DFT results

Q: What does DFT-PBE give for Dy2Ni3Si6 [Cmmm, orthorhombic]?
A: The lattice parameter along the a axis is 9.233 Å, the lattice parameter b is 10.38 Å and the c-axis lattice parameter is 3.679 Å.

Q: What does DFT-PBEsol give for SnSi4Ge5 [I-4, tetragonal] (uniaxial strain ε = -0.5% along [001])?
A: The mean atomic volume is 22.6 A^3/atom.

Task: estimate the r2SCAN+rVV10 result for Al5P2As3 [R3m, rhombohedral].
Answer: reciprocal of the direction-averaged inverse hole effective mass 0.308 m₀

Task: estimate the DFT-PBE result for MgZnSiO4 [I2_12_12_1, orthorhombic] (uniaxial strain ε = +1.5% along [010]).
Answer: calculated band-gap energy 3.55 eV

Q: What does DFT-r2SCAN give for Al5NP3As [Imm2, orthorhombic]?
A: The D_calc is 2.860 g/cm^3, the average nearest-neighbor distance ⟨d_NN⟩ is 2.260 Å, the lattice parameter along the a axis is 3.763 Å, the lattice parameter b is 3.763 Å, the c-axis lattice parameter is 25.98 Å and the ⟨d_NN⟩ (Al site, 4-fold coordination) is 2.296 Å.

Task: estimate the DFT-PBE result for W4S3Se5 [Cm, monoclinic] (Cm chemical order, 50% hetero-pairs).
Answer: calculated E_g^dir 1.325 eV

Q: What does optB88-vdW give for wurtzite GaN [P63mc] (+2.4% uniaxial strain along [1-100])?
A: The mean atomic volume is 12.0 A^3/atom.
In the lab, unstrained GaN (P63mc) shows a volume of 11.52 Å³/atom (diffraction).

Task: estimate the DFT-PBEsol result for CaMgAsBr [Pmm2, orthorhombic].
Answer: electron band mass 0.19 m₀

Q: What does rVV10 give for SnO [Cmce]?
A: The mean atomic volume is 18.8 A^3/atom.
Experimentally, SnO (P4/nmm) has a volume of 17.46 Å³/atom (diffraction).

Q: What does rigid-ion Morse (force field) give for Mg2SnGeO6 [R3, rhombohedral]?
A: The elastic stiffness c44 is 57.78 GPa, the VRH Poisson's ratio is 0.294, the aggregate compressional wave velocity V_P is 7.187 km/s, the transverse elastic wave velocity in the polycrystal is 3.885 km/s and the Debye characteristic temperature from elastic data is 586.5 K.

Task: estimate the DFT-PBEsol result for Al5As4Sb [R3m] (+0.8% uniaxial strain along [0001]).
Answer: mean atomic volume 24.2 A^3/atom

Task: estimate the DFT-r2SCAN result for C7Si5 [Cm].
Answer: calculated band-gap energy 0.00 eV

Q: What does DFT-r2SCAN give for Zn2HfSnO6 [R3, rhombohedral] (shear strain of +3% between the [0001] and [11-20] directions)?
A: The reciprocal of the direction-averaged inverse hole effective mass is 2.211 m₀.

Task: estimate the PBE+U result for MgZn3O4 [Pmm2, orthorhombic] (uniaxially strained by +1.6% along [100], zero transverse strain).
Answer: calculated band-gap energy 2.07 eV
Experiment gives Mg0.25Zn0.75O (alloy, wurtzite, P63mc) a band gap of 3.8 eV (film, 300 K, optical absorption).

Task: estimate the MACE-MPA-0 (machine-learned potential) result for GeSe [Fm-3m] (on the lattice of SnSe).
Answer: VRH shear modulus G 24.68 GPa, Young's modulus E in the Hill approximation 55.15 GPa, elastic stiffness c11 68.21 GPa, elastic stiffness c12 1.90 GPa, elastic stiffness c44 20.23 GPa and VRH Poisson's ratio 0.117

Task: estimate the PBE0 result for MgS2 [R-3m, rhombohedral] (C2/m symmetry prior to optimization).
Answer: calculated band-gap energy 2.75 eV